Formula & Symmetry & System & Theory & Remark & Result & experiment \\
\hline
Ca$_3$Pd$_2$Ag & P4/mmm, no. 123 & silver-site copper (CuAg), 1 in 4 & DFT-PBEsol & - & electronic DOS in a window of about ±0.4 eV centered on the Fermi energy 0.405 states/eV per atom & - \\
MoSi2-type Ti$_2$Pd & I4/mmm, no. 139 & titanium-site sodium (NaTi), 1 in 18 & HISS & - & electronic DOS in a window of about ±0.4 eV centered on the Fermi energy 0.531 states/eV per atom & - \\
Al$_3$PAs$_2$ & C2/m, no. 12 & - & DFT-HSE06 & - & mean atomic volume 17 A^3/atom & - \\
(11$\bar{2}$0) Ca$_3$SeC$_3$ surface & P$\bar{6}$m2, no. 187 & 8.1 Å film & TASK & - & ionization potential (IP) 2.9 eV & - \\
(100) layered perovskite Sr$_2$TiO$_4$ surface & - & 7.7 Å film & DFT-HSE06 & - & theoretical E$_{gap}$ 3.7 eV & bulk Sr2TiO4 (I4/mmm): band gap 3.52 eV (powder, 295 K, diffuse reflectance) \\
ZnNi$_2$Se$_4$ & I4$_1$/amd, no. 141 & zinc-site aluminum (AlZn), 1 in 4 & DFT-r2SCAN & - & ΔE$_{sub}$ -0.5 eV & - \\
(001) ZrTiSn surface & I4/mmm, no. 139 & 7.8 Å film & DFT (LDA) & doubtful: it includes the strain energy of another functional's geometry & surface energy per unit area 1.5 J/m² & - \\
Zr$_2$Zn$_3$In$_3$ & Pmmm, no. 47 & - & DFT-r2SCAN & - & electronic DOS in a window of about ±0.4 eV centered on the Fermi energy 0.270 states/eV per atom & - \\
(010) Ti$_2$Cu$_3$Al surface & Cmmm, no. 65 & 6.3 Å film & DFT-PBEsol & - & work function 4.0 eV & - \\
Pd$_3$Pt$_3$Ge$_8$ & P2/m, no. 10 & - & MACE-MPA-0 (machine-learned potential) & - & mean atomic volume 18 A^3/atom & - \\
CuS & F$\bar{4}$3m, no. 216 & - & PBEsol+D3(BJ) & - & mean atomic volume 17 A^3/atom & CuS (P63/mmc): volume 16.96 Å³/atom (295 K, diffraction) \\
(11$\bar{2}$0) ZnSe surface & R3m, no. 160 & 4.0 Å film & DFT-PBEsol & - & ionization potential (IP) 5.9 eV & ZnSe (F-43m): ionisation energy 6.7 eV (sum of band gap and electron affinity) \\